HSE06 predicts that the (10-10) face of TiRuP (P-62m) (21.5-Å-thick slab) has a theoretical band gap of 0.00 eV. When bulk TiRuP (P-62m) is measured, the band gap is 0 eV (a metal, no gap).
BLYP predicts that the (0 1 0) face of Ag2AsSe3 (Imm2) (12.0-Å-thick slab) (remark: doubtful: it includes the strain energy of another functional's geometry) has a surface energy of 0.17 J/m2.
r²SCAN gives Rb2KAt3 (P-3m1) a formation energy of -1.75 eV/atom.
PBEsol predicts that Ba3AlSb2SO8 (Cm) (intermediate defect pair) has a density of states within about 0.4 eV of the Fermi level of 0.091 states/eV per atom.
r²SCAN gives a Fe dopant on a Mn site (Fe_Mn) in TiMo2Mn (F-43m) (1 of 8 replaced) a density of states within about 0.4 eV of the Fermi level of 0.677 states/eV per atom.
HSE06 gives the (11-20) face of SrCu2Sn (P6_3/mmc) (8.8-Å-thick slab) a work function of 3.60 eV.
r2SCAN+SOC predicts that V substituting for Ti in Zr2TiC3 (I4/mmm) (1 in 5) has a substitution energy of 1.33 eV.
PET-MAD-S 1.6+D3(BJ) (machine-learned potential) predicts that In6GaAs3Sb4 (Cm) has an elastic Debye temperature of 216.1 K.